## Heusler NbCo2Al (Fm-3m, cubic), (001) plane strained biaxially by -0.8%
DFT (r2SCAN) results
density of electronic states g(E) within roughly 0.2 eV on either side of the Fermi level: 0.210 states/eV per atom
mean magnitude of the group velocity on the Fermi surface: 4.521 10⁵ m/s
spin polarization near the Fermi level: 99.98 %
largest single-site spin moment (m_max): 1.180 μB
E_strain: 1.690 meV per atom
average in-plane stress (tensile positive): -2.607 GPa
experiment: unstrained NbCo2Al (Fm-3m): ordered moment = 0.67 μB (for Co)

## Hf3ZrPd2 (P4mm, tetragonal)
WC results
remark: doubtful: the result may owe much to the strain of another method's geometry
density of electronic states g(E) within roughly 0.2 eV on either side of the Fermi level: 0.693 states/eV per atom

## WCuSe2 (P63mc, hexagonal)
DFT (r2SCAN) results
density of electronic states g(E) within roughly 0.2 eV on either side of the Fermi level: 0.401 states/eV per atom

## Mg2LuAg (F-43m, cubic), constrained to the Mg2LaAg lattice
DFT (r2SCAN) results
density of electronic states g(E) within roughly 0.2 eV on either side of the Fermi level: 0.627 states/eV per atom
mean magnitude of the group velocity on the Fermi surface: 5.678 10⁵ m/s
direction-averaged ωp: 4.913 eV
direction-averaged ρλ: 13.74 10⁻¹⁶ Ω m²

## Nb2Ga (P-62m, hexagonal)
DFT (r2SCAN) results
density of electronic states g(E) within roughly 0.2 eV on either side of the Fermi level: 0.586 states/eV per atom

## VRu (P4/nmm, tetragonal)
AM05 results
density of electronic states g(E) within roughly 0.2 eV on either side of the Fermi level: 0.835 states/eV per atom
mean magnitude of the group velocity on the Fermi surface: 3.686 10⁵ m/s

## Ta5W (P4/mmm, tetragonal)
WC results
density of electronic states g(E) within roughly 0.2 eV on either side of the Fermi level: 1.160 states/eV per atom

## Ti3Fe2Ga3 (P-62m)
DFT (PBEsol) results
density of electronic states g(E) within roughly 0.2 eV on either side of the Fermi level: 0.740 states/eV per atom
G_VRH: 81.80 GPa
modulus of elasticity (Hill average): 208.2 GPa
C11: 261.8 GPa
C12: 108.1 GPa
C13: 96.03 GPa

## RhCu3 (Pmm2)
DFT (r2SCAN) results
density of electronic states g(E) within roughly 0.2 eV on either side of the Fermi level: 0.658 states/eV per atom
direction-averaged ωp: 5.713 eV
direction-averaged ρλ: 7.602 10⁻¹⁶ Ω m²

## Sr4Cd (Pm-3m)
WC results
density of electronic states g(E) within roughly 0.2 eV on either side of the Fermi level: 0.967 states/eV per atom
G_VRH: 4.55 GPa
C44: 3.29 GPa
polycrystalline shear wave velocity: 1.170 km s⁻¹

## HfSnSe2Te2 (P-3m1, trigonal)
rVV10 results
density of electronic states g(E) within roughly 0.2 eV on either side of the Fermi level: 0.396 states/eV per atom
G_VRH: 11.61 GPa
modulus of elasticity (Hill average): 30.78 GPa
C11: 72.44 GPa
C12: 26.31 GPa
C13: 13.04 GPa

## HfPdAgAl (F-43m, cubic)
DFT (PBEsol) results
density of electronic states g(E) within roughly 0.2 eV on either side of the Fermi level: 0.397 states/eV per atom
mean magnitude of the group velocity on the Fermi surface: 5.231 10⁵ m/s

## LaYCo2Ge2Si4 (Amm2, orthorhombic)
GAM results
density of electronic states g(E) within roughly 0.2 eV on either side of the Fermi level: 0.348 states/eV per atom

## RhGa3 (Pm-3m)
DFT (r2SCAN) results
density of electronic states g(E) within roughly 0.2 eV on either side of the Fermi level: 0.563 states/eV per atom

## Ba2ZrNbO6 (Fm-3m, cubic), at a pressure of 4 GPa
HSEsol results
density of electronic states g(E) within roughly 0.2 eV on either side of the Fermi level: 0.185 states/eV per atom

## WMoPt2 (Pmmm, orthorhombic)
rev-vdW-DF2 results
density of electronic states g(E) within roughly 0.2 eV on either side of the Fermi level: 0.810 states/eV per atom
mean magnitude of the group velocity on the Fermi surface: 3.681 10⁵ m/s

## SnSi4Ge2C (Pm, monoclinic), (001) plane strained biaxially by +2%
DFT (r2SCAN) results
density of electronic states g(E) within roughly 0.2 eV on either side of the Fermi level: 0.099 states/eV per atom
E_strain: 9.282 meV per atom
average in-plane stress (tensile positive): 3.686 GPa

## NbCdGa2 (P4/mmm), on the lattice of HfCdGa2
MS-PBEl results
density of electronic states g(E) within roughly 0.2 eV on either side of the Fermi level: 0.580 states/eV per atom
mean magnitude of the group velocity on the Fermi surface: 4.718 10⁵ m/s

## Au4Si (I-42m), -1.5% uniaxial strain along [110]
optB88-vdW results
density of electronic states g(E) within roughly 0.2 eV on either side of the Fermi level: 0.118 states/eV per atom
E_strain: 0.137 meV per atom
uniaxial stress (tension positive): -0.341 GPa

## ZrZnInAl (Pmmm, orthorhombic)
DFT (r2SCAN) results
density of electronic states g(E) within roughly 0.2 eV on either side of the Fermi level: 0.241 states/eV per atom
mean magnitude of the group velocity on the Fermi surface: 8.553 10⁵ m/s
direction-averaged ωp: 5.402 eV
direction-averaged ρλ: 16.41 10⁻¹⁶ Ω m²

## PtCu3 (Pm-3m, cubic), (001) plane strained biaxially by +2.4%, remaining dimensions unchanged
hybrid DFT (HSE06) results
density of electronic states g(E) within roughly 0.2 eV on either side of the Fermi level: 0.278 states/eV per atom
mean magnitude of the group velocity on the Fermi surface: 8.738 10⁵ m/s
E_strain: 14.30 meV per atom
average in-plane stress (tensile positive): 6.962 GPa

## TiVGe (I4/mmm, tetragonal)
TPSS results
density of electronic states g(E) within roughly 0.2 eV on either side of the Fermi level: 0.569 states/eV per atom

## RuIrGe2 (Pmc21, orthorhombic)
DFT (r2SCAN) results
density of electronic states g(E) within roughly 0.2 eV on either side of the Fermi level: 0.339 states/eV per atom

## Ta2TiC3 (Immm, orthorhombic)
DFT (PBEsol) results
density of electronic states g(E) within roughly 0.2 eV on either side of the Fermi level: 0.300 states/eV per atom
direction-averaged ωp: 6.700 eV
direction-averaged ρλ: 8.693 10⁻¹⁶ Ω m²

## CaAgSi3 (I4mm, tetragonal)
DFT (PBEsol) results
density of electronic states g(E) within roughly 0.2 eV on either side of the Fermi level: 0.217 states/eV per atom
direction-averaged ωp: 5.616 eV
intraband plasma frequency ωp (E ∥ ab): 6.626 eV
direction-averaged ρλ: 16.34 10⁻¹⁶ Ω m²
ab-plane ρ × λ: 12.18 10⁻¹⁶ Ω m²

## ZrPb (Cmcm)
WC results
density of electronic states g(E) within roughly 0.2 eV on either side of the Fermi level: 0.587 states/eV per atom

## TaVPt6 (Cmmm, orthorhombic)
HSE12s results
density of electronic states g(E) within roughly 0.2 eV on either side of the Fermi level: 0.366 states/eV per atom
spin polarization near the Fermi level: 5.11 %
largest single-site spin moment (m_max): 1.994 μB

## MgRhPtAu (Pmmm)
SCAN+rVV10 results
density of electronic states g(E) within roughly 0.2 eV on either side of the Fermi level: 0.880 states/eV per atom
mean magnitude of the group velocity on the Fermi surface: 4.194 10⁵ m/s

## LaRu2Ga3 (P6/mmm, hexagonal)
MS2 results
density of electronic states g(E) within roughly 0.2 eV on either side of the Fermi level: 0.799 states/eV per atom

## PtZn2 (I4/mmm, tetragonal)
AM05 results
density of electronic states g(E) within roughly 0.2 eV on either side of the Fermi level: 0.391 states/eV per atom
mean magnitude of the group velocity on the Fermi surface: 6.818 10⁵ m/s

## SrPt2Cd3 (P6/mmm)
DFT (r2SCAN) results
density of electronic states g(E) within roughly 0.2 eV on either side of the Fermi level: 0.355 states/eV per atom
G_VRH: 32.56 GPa
modulus of elasticity (Hill average): 86.61 GPa
C11: 107.3 GPa
C12: 52.85 GPa
C13: 77.48 GPa

## Sr3CaLi2 (P4/mmm, tetragonal)
DFT (PBEsol) results
density of electronic states g(E) within roughly 0.2 eV on either side of the Fermi level: 1.054 states/eV per atom
G_VRH: 8.30 GPa
modulus of elasticity (Hill average): 20.76 GPa
C11: 24.83 GPa
C12: 4.70 GPa
C13: 11.63 GPa